Calculated properties

crystal & symmetry & system & method & remark & result & expt. \\
\hline
AlBAs2 & R3m & - & DFT-PBEsol & - & theoretical minimum direct energy gap 0.526 eV & - \\
Au2AgSn & No. 187 & - & DFT-PBEsol & without LO-TO splitting & top zone-centre optical mode 167 1/cm & - \\
B1 zirconium nitride & - & - & WC & - & DOS within ~0.4 eV of EF 0.321 states/eV per atom & - \\
cubic boron nitride & - & at 10 GPa & DFT-PBEsol & - & V/N 5.7 Å3/atom & BN (F-43m) at ambient pressure: volume 5.91 Å³/atom (diffraction) \\
BeCdSSe & P3m1 & -1.5% biaxial strain in the (0001) plane & MACE-MPA-0 (machine-learned potential) & - & energy relative to the unstrained structure 2.470 meV per atom; average of the two in-plane principal stresses (tension taken as positive) -1.227 GPa & - \\
TaVN2 & P-6m2 & - & DFT-PBEsol & - & G_Hill 255.0 GPa; E_Hill 615.9 GPa; second-order elastic constant C11 646.7 GPa; second-order elastic constant C12 200.0 GPa; second-order elastic constant C13 149.0 GPa; second-order elastic constant C33 888.5 GPa & - \\
TiCu & No. 156 & - & PET-OMAD-S (machine-learned potential) & - & ΔHf 0.06 eV per atom & TiCu (P4/nmm): formation enthalpy -22.2 kJ/mol (powder, calorimetry) \\
Hf2Pd & No. 139 & - & revPBE & - & theoretical band gap 0.00 eV & - \\
stishovite (SiO2) & P42/mnm & at 7.5 GPa & PBE0@PBE & - & theoretical minimum direct energy gap 8.676 eV & SiO2 (P42/mnm) at ambient pressure: optical gap 8.75 eV (single crystal, 290 K, optical absorption threshold) \\
CsAu3Te2 & P-3m1 & - & WC & - & theoretical minimum direct energy gap 1.923 eV & - \\
Ag2InSn & No. 123 & - & DFT (r2SCAN) & - & a 4.397 Å; lattice constant c 4.358 Å; ρ_calc 8.854 g/cm³; mean nearest-neighbour (NN) spacing 3.095 Å & - \\
wurtzite silver bromide & No. 186 & - & DFT-PBEsol & without LO-TO splitting & top zone-centre optical mode 147 1/cm & AgBr (Fm-3m): highest zone-centre phonon 79 cm⁻¹ (290 K, far-infrared reflection) \\
CaC2-type barium peroxide & - & at 10 GPa & DFT-PBEsol & - & frequency of the lowest Γ-point optical mode (negative values denote imaginary frequencies) 217.2 1/cm; isotropic average of the lattice thermal conductivity tensor at 300 K 11.13 W/(m K); lattice contribution to the thermal conductivity normal to the c axis at 300 K 11.37 W/(m K); lattice contribution to the c-axis thermal conductivity at 300 K 10.66 W/(m K); Tr(κL)/3 at 300 K with zero isotopic mass variance 11.20 W/(m K) & - \\
AlBN2 & No. 115 & - & PBE+D4 & - & V/N 8.0 Å3/atom & - \\
CrB-type calcium monosilicide & No. 63 & - & DFT-PBEsol & - & bulk modulus B0 57 GPa & - \\
Cs2GeCl6 & Fm-3m & - & PET-MAD-S 1.6 (machine-learned potential) & - & ΔHf -1.68 eV per atom & formation enthalpy -1451 kJ/mol (single crystal, 298 K) \\
Li2PdAl & No. 216 & - & DFT-PBEsol & - & bulk modulus B0 75 GPa & - \\
KLaO2 & No. 166 & - & DFT (LDA) & - & ΔHf -2.92 eV per atom & - \\
WMo2 & No. 139 & - & PET-MAD-S 1.6 (machine-learned potential) & - & ΔHf -0.01 eV per atom & - \\
MoTaC2 & R3m & - & PET-MAD-S 1.6 (machine-learned potential) & - & V/N 13.4 Å3/atom & - \\
ZrScN2 & No. 59 & 2:2 superlattice & DFT (r2SCAN) & - & θD^el 801.0 K & - \\
CaMg3O4 & Pm-3m & - & DFT-PBEsol & - & V/N 10.6 Å3/atom & - \\
TaTiC & R3m & on the lattice of ZrTiC & DFT-PBE & - & DOS within ~0.2 eV of EF 0.749 states/eV per atom; ⟨vF⟩ 3.399 10⁵ m/s & - \\
ordered CdS0.5Te0.5 & No. 115 & - & DFT-PBEsol & - & frequency of the lowest Γ-point optical mode (negative values denote imaginary frequencies) 41.01 1/cm; isotropic average of the lattice thermal conductivity tensor at 300 K 4.327 W/(m K); lattice contribution to the thermal conductivity normal to the c axis at 300 K 4.671 W/(m K); lattice contribution to the c-axis thermal conductivity at 300 K 3.639 W/(m K); Tr(κL)/3 at 300 K with zero isotopic mass variance 4.390 W/(m K) & - \\
NiAg3 & P-6m2 & - & DFT-PBE & - & theoretical band gap 0.00 eV & - \\
hcp sodium & - & - & DFT-PBEsol & doubtful & V/N 35.5 Å3/atom & volume 37.81 Å³/atom (5 K, diffraction) \\
InAl2N3 & I-4m2 & - & AM05 & - & V/N 12.1 Å3/atom & - \\
rutile tin dioxide & No. 136 & +1.5% (001) biaxial strain & HSE06@PBE & - & theoretical band gap 2.60 eV & SnO2 (P42/mnm): band gap 3.6 eV (n-type) \\
Sr & Im-3m & - & DFT-PBEsol & - & DOS within ~0.4 eV of EF 1.279 states/eV per atom; G_Hill 7.19 GPa; E_Hill 18.21 GPa; second-order elastic constant C11 15.58 GPa; second-order elastic constant C12 11.68 GPa; second-order elastic constant C44 15.82 GPa & Sr (Fm-3m): shear modulus 6.03 GPa; Sr (fcc, Fm-3m): Young's modulus 15.69 GPa \\
InAl2NAs2 & No. 119 & - & hybrid DFT (HSE06) & - & theoretical minimum direct energy gap 0.415 eV & - \\
fluorite-type lanthanum dihydride & - & -1% (001) biaxial strain & DFT (r2SCAN) & - & electron-phonon resistivity at 300 K 21.2 μΩ-cm & unstrained LaH2 (Fm-3m): resistivity 30 μΩ cm (295 K) \\
KYS2 & No. 166 & -1.5% (0001) biaxial strain & HSE06@PBE & - & theoretical band gap 3.24 eV & KYS2 (R-3m): band gap 4.01 eV (doped, band edge in photoluminescence excitation) \\